DFT results

CoNiSi4 [C2/m], +2% biaxial strain in the (001) plane; DFT-LDA; V/N: 13 Å3/atom
cubic GeFe2O4 [Fd-3m, no. 227]; DFT (PBE); length of lattice vector a: 8.453 angstrom; calculated density: 5.461 g/cm^3; mean NN distance: 1.897 angstrom; vs measured: a = 8.411 Å (spinel), density 5.51 g/cm³ (brunogeierite, calculated from X-ray cell)
dhcp palladium [P63/mmc, no. 194], (0001)-plane biaxial strain: +1%; PET-OMat-S (machine-learned potential); V/N: 16 Å3/atom; vs measured: unstrained Pd (Fm-3m): volume 14.71 Å³/atom (diffraction)
monoclinic ordered TaW0.25Mo0.75N2 [C2/m, no. 12], (010)-plane biaxial strain: +1.5%; DFT (PBEsol); V/N: 10 Å3/atom
monoclinic Co3Ni [P2/m, no. 10]; MACE-MPA-0 (machine-learned potential); E_f: 0.0 eV/atom
rhombohedral Gd3Ag2Al7 [R-3m, no. 166]; PBE+U; V/N: 20 Å3/atom; vs measured: volume 19.67 Å³/atom (diffraction)
hexagonal ScBN2 [P-6m2, no. 187]; rev-vdW-DF2; V/N: 14 Å3/atom
In2GeSiO7 [Cm], +1.5% biaxial strain in the (001) plane; DFT (r2SCAN); longest O–X distance (X = first-shell neighbor): 1.753 angstrom; lattice strain perpendicular to the (001) planes: -1.579 %